Computed values

Within GGA-PBE, Co2CrFe3O8 (R-3m) ((0001) biaxial strain, ε = -0.75%) is found to have a lattice parameter a of 5.805 angstrom, a unit-cell parameter c of 14.79 angstrom, a crystallographic density Dx of 5.373 g/cc, a mean NN distance of 1.927 angstrom, a shortest center-to-vertex distance in the Fe coordination polyhedron of 2.020 angstrom and a longest Fe bond length in the first coordination shell of 2.050 angstrom.

A 2D slab of WZrS4 (in-plane uniaxial ε = -1%, ⊥ shortest lattice translation) was studied in GGA-PBE, where its lattice parameter a equals 3.346 angstrom, its cell parameter along the b axis equals 5.864 angstrom, its mean NN distance equals 2.457 angstrom, its out-of-plane distance between the outermost atoms equals 3.225 angstrom, its shortest center-to-vertex distance in the S coordination polyhedron equals 2.443 angstrom and its longest S bond length in the first coordination shell equals 2.616 angstrom.

Within PBE+D3(BJ), VPtS2Se2 (P-3m1) is found to have a lattice parameter a of 3.540 angstrom, a unit-cell parameter c of 10.33 angstrom, a crystallographic density Dx of 6.935 g/cc and a mean NN distance of 2.452 angstrom.

Rb2AgSbCl6 (Fm-3m) ((111) biaxial strain, ε = -2.4%) was studied in r²SCAN, where its lattice parameter a equals 10.55 angstrom, its crystallographic density Dx equals 3.474 g/cc, its mean NN distance equals 2.837 angstrom, its shortest center-to-vertex distance in the Ag coordination polyhedron equals 2.648 angstrom, its longest Ag bond length in the first coordination shell equals 2.648 angstrom and its out-of-plane strain normal to (111) equals 3.031 %.

Within GGA-PBEsol, BaSrZr2O6 (Amm2) ((001) biaxial strain, ε = +1.2%) is found to have a lattice parameter a of 8.408 angstrom, a cell parameter along the b axis of 5.948 angstrom, a unit-cell parameter c of 5.840 angstrom, a crystallographic density Dx of 5.724 g/cc, a mean NN distance of 2.219 angstrom and a shortest center-to-vertex distance in the Zr coordination polyhedron of 2.065 angstrom.

Within GGA-PBE, BaMgSe2 (R-3m) (at 2 GPa) is found to have a lattice parameter a of 4.251 angstrom, a unit-cell parameter c of 20.91 angstrom, a crystallographic density Dx of 4.865 g/cc, a mean NN distance of 2.926 angstrom, a shortest center-to-vertex distance in the Ba coordination polyhedron of 3.213 angstrom and a longest Ba bond length in the first coordination shell of 3.213 angstrom.

Cs2HgO2 (I4/mmm) was studied in GGA-PBE, where its lattice parameter a equals 4.542 angstrom, its unit-cell parameter c equals 14.62 angstrom, its crystallographic density Dx equals 5.489 g/cc, its mean NN distance equals 2.367 angstrom, its shortest center-to-vertex distance in the O coordination polyhedron equals 2.002 angstrom and its longest O bond length in the first coordination shell equals 2.002 angstrom. When it is measured, a = 4.35, c = 14.51 Å (diffraction).

Within r²SCAN, ZrTa2C3 (P-3m1) ((0001) biaxial strain, ε = +2.4%) is found to have a lattice parameter a of 3.290 angstrom, a unit-cell parameter c of 15.51 angstrom, a crystallographic density Dx of 11.18 g/cc, a mean NN distance of 2.286 angstrom, a shortest center-to-vertex distance in the Zr coordination polyhedron of 2.338 angstrom and a longest Zr bond length in the first coordination shell of 2.355 angstrom.

Ta2S5 (P2/m) (at 3 GPa) was studied in GGA-PBEsol, where its lattice parameter a equals 4.811 angstrom, its cell parameter along the b axis equals 4.692 angstrom, its unit-cell parameter c equals 7.534 angstrom, its crystallographic density Dx equals 5.378 g/cc and its mean NN distance equals 2.351 angstrom.

BaSrTi2O6 (P4/mmm) was studied in DFT-LDA, where its lattice parameter a equals 5.529 angstrom, its unit-cell parameter c equals 3.903 angstrom, its crystallographic density Dx equals 5.798 g/cc, its mean NN distance equals 2.113 angstrom, its shortest center-to-vertex distance in the Sr coordination polyhedron equals 2.739 angstrom and its longest Sr bond length in the first coordination shell equals 2.765 angstrom.

Within GGA-PBE, MoGeSi (I4mm) ((001) biaxial strain, ε = +3%) is found to have a lattice parameter a of 3.376 angstrom, a unit-cell parameter c of 7.995 angstrom, a crystallographic density Dx of 7.169 g/cc, a mean NN distance of 2.624 angstrom, a shortest center-to-vertex distance in the Mo coordination polyhedron of 2.661 angstrom and a longest Mo bond length in the first coordination shell of 2.736 angstrom.

NiZnSn2 (P-3m1) ((0001) biaxial strain, ε = -2%) was studied in GGA-PBE, where its lattice parameter a equals 4.156 angstrom, its unit-cell parameter c equals 5.140 angstrom, its crystallographic density Dx equals 7.806 g/cc, its mean NN distance equals 2.600 angstrom, its shortest center-to-vertex distance in the Ni coordination polyhedron equals 2.570 angstrom and its longest Ni bond length in the first coordination shell equals 2.631 angstrom.

FeNiB2 (Pmn21) (-1.5% uniaxial strain along [100]) was studied in GGA-PBE, where its lattice parameter a equals 3.026 angstrom, its cell parameter along the b axis equals 5.259 angstrom, its unit-cell parameter c equals 3.970 angstrom, its crystallographic density Dx equals 7.158 g/cc, its mean NN distance equals 1.962 angstrom and its shortest center-to-vertex distance in the Ni coordination polyhedron equals 2.145 angstrom.

Within r²SCAN, Zn2SeTe (Pm) is found to have a lattice parameter a of 7.205 angstrom, a cell parameter along the b axis of 4.172 angstrom, a unit-cell parameter c of 10.19 angstrom, a crystallographic density Dx of 5.485 g/cc, a mean NN distance of 2.504 angstrom and a β (conventional cell) of 90.20 deg.

ordered Hf0.6Zr0.4Se2 (P-3m1) was studied in PBE+D3(BJ), where its lattice parameter a equals 3.728 angstrom, its unit-cell parameter c equals 30.32 angstrom, its crystallographic density Dx equals 6.861 g/cc, its mean NN distance equals 2.676 angstrom, its shortest center-to-vertex distance in the Se coordination polyhedron equals 2.671 angstrom and its longest Se bond length in the first coordination shell equals 2.682 angstrom.

Within GGA-PBEsol, Ga4Al2N3P3 (Cm) ((100) biaxial strain, ε = -4.5%) is found to have a lattice parameter a of 13.43 angstrom, a cell parameter along the b axis of 3.349 angstrom, a unit-cell parameter c of 7.948 angstrom, a crystallographic density Dx of 4.493 g/cc, a mean NN distance of 2.036 angstrom and a shortest center-to-vertex distance in the Ga coordination polyhedron of 1.972 angstrom.

MgZnSi2N4 (P21) (+1.6% uniaxial strain along [100]) was studied in GGA-PBEsol, where its lattice parameter a equals 5.337 angstrom, its cell parameter along the b axis equals 5.012 angstrom, its unit-cell parameter c equals 6.309 angstrom, its crystallographic density Dx equals 3.973 g/cc, its mean NN distance equals 1.824 angstrom and its shortest center-to-vertex distance in the Mg coordination polyhedron equals 2.056 angstrom.

Within GGA-PBEsol, Mg3ZnO4 (Pmm2) (-0.75% biaxial strain in the (010) plane) is found to have a lattice parameter a of 3.465 angstrom, a cell parameter along the b axis of 4.255 angstrom, a unit-cell parameter c of 5.979 angstrom, a crystallographic density Dx of 3.810 g/cc, a mean NN distance of 1.992 angstrom and a shortest center-to-vertex distance in the O coordination polyhedron of 1.985 angstrom.

Within r²SCAN, TaV4WC6 (P-6) is found to have a lattice parameter a of 5.010 angstrom, a unit-cell parameter c of 5.450 angstrom, a crystallographic density Dx of 8.979 g/cc, a mean NN distance of 2.139 angstrom, a shortest center-to-vertex distance in the W coordination polyhedron of 2.139 angstrom and a longest W bond length in the first coordination shell of 2.139 angstrom.

Within PBE+D3(BJ), PdNb2S3Se3 (Cm) is found to have a lattice parameter a of 11.99 angstrom, a cell parameter along the b axis of 3.279 angstrom, a unit-cell parameter c of 10.07 angstrom, a crystallographic density Dx of 5.819 g/cc, a mean NN distance of 2.459 angstrom and a β (conventional cell) of 115.6 deg.

BiMn2NiO6 (Cmcm) was studied in PBE+U, where its lattice parameter a equals 7.793 angstrom, its cell parameter along the b axis equals 12.84 angstrom and its unit-cell parameter c equals 5.280 angstrom.

TiTaAl2 (P3m1) was studied in GGA-PBE, where its lattice parameter a equals 2.940 angstrom, its unit-cell parameter c equals 27.50 angstrom, its crystallographic density Dx equals 6.842 g/cc, its mean NN distance equals 2.834 angstrom, its shortest center-to-vertex distance in the Al coordination polyhedron equals 2.805 angstrom and its longest Al bond length in the first coordination shell equals 2.940 angstrom.

BaGd2PtO5 (P4/mbm) was studied in PBE+U, where its lattice parameter a equals 6.683 angstrom and its unit-cell parameter c equals 5.956 angstrom. Measurements on it find a = 6.633, c = 5.89 Å (diffraction).

Within rev-vdW-DF2, GaAl2BN4 (Pmm2) is found to have a lattice parameter a of 2.993 angstrom, a cell parameter along the b axis of 6.949 angstrom, a unit-cell parameter c of 5.277 angstrom, a crystallographic density Dx of 2.882 g/cc and a mean NN distance of 1.676 angstrom.

Within GGA-PBEsol, Au3CuSn4 (Pmma) is found to have a lattice parameter a of 5.445 angstrom, a cell parameter along the b axis of 4.232 angstrom, a unit-cell parameter c of 14.96 angstrom, a crystallographic density Dx of 10.88 g/cc, a mean NN distance of 2.739 angstrom and a shortest center-to-vertex distance in the Cu coordination polyhedron of 2.659 angstrom.

Within GGA-PBEsol, ordered Ge0.5Si0.5O2 (I41md) ((001) biaxial strain, ε = -0.5%) is found to have a lattice parameter a of 6.065 angstrom, a unit-cell parameter c of 5.592 angstrom, a crystallographic density Dx of 5.318 g/cc, a mean NN distance of 1.791 angstrom, a shortest center-to-vertex distance in the Ge coordination polyhedron of 1.868 angstrom and a longest Ge bond length in the first coordination shell of 1.882 angstrom.

HfS2 (Fd-3m) ((111) biaxial strain, ε = -2%) was studied in GGA-PBE, where its lattice parameter a equals 10.27 angstrom, its crystallographic density Dx equals 5.957 g/cc, its mean NN distance equals 2.541 angstrom, its shortest center-to-vertex distance in the S coordination polyhedron equals 2.535 angstrom, its longest S bond length in the first coordination shell equals 2.551 angstrom and its out-of-plane strain normal to (111) equals 0.791 %. Experiment gives unstrained HfS2 (hexagonal, P-3m1) a density of 6 g/cm³.

Zn2HfSnO6 (R3) (at 4 GPa) was studied in r²SCAN, where its lattice parameter a equals 5.247 angstrom, its unit-cell parameter c equals 14.06 angstrom, its crystallographic density Dx equals 7.785 g/cc and its mean NN distance equals 1.992 angstrom.

Within GGA-PBEsol, Au4InAs (F-43m) is found to have a lattice parameter a of 7.761 angstrom, a crystallographic density Dx of 13.89 g/cc and a mean NN distance of 2.901 angstrom.

ordered AlAs0.5Sb0.5 (R3m) was studied in GGA-PBE, where its lattice parameter a equals 4.230 angstrom, its unit-cell parameter c equals 20.77 angstrom, its crystallographic density Dx equals 3.879 g/cc, its mean NN distance equals 2.542 angstrom, its shortest center-to-vertex distance in the As coordination polyhedron equals 2.488 angstrom and its longest As bond length in the first coordination shell equals 2.555 angstrom.

In6Se7 (P21/m) (-1.5% biaxial strain in the (100) plane) was studied in GGA-PBEsol, where its lattice parameter a equals 9.518 angstrom, its cell parameter along the b axis equals 4.008 angstrom, its unit-cell parameter c equals 17.24 angstrom, its crystallographic density Dx equals 6.372 g/cc, its mean NN distance equals 2.715 angstrom and its shortest center-to-vertex distance in the Se coordination polyhedron equals 2.653 angstrom. Experimentally, In6Se7 (P21/m) has a = 9.433, b = 4.068 Å (300 K, powder X-ray diffraction, on the paper's own axes).

Within r2SCAN+rVV10, SnHfO3 (R-3) ((0001) biaxial strain, ε = -3%) is found to have a lattice parameter a of 5.204 angstrom, a unit-cell parameter c of 20.87 angstrom, a crystallographic density Dx of 7.026 g/cc, a mean NN distance of 2.064 angstrom, a shortest center-to-vertex distance in the Sn coordination polyhedron of 2.126 angstrom and a longest Sn bond length in the first coordination shell of 2.126 angstrom.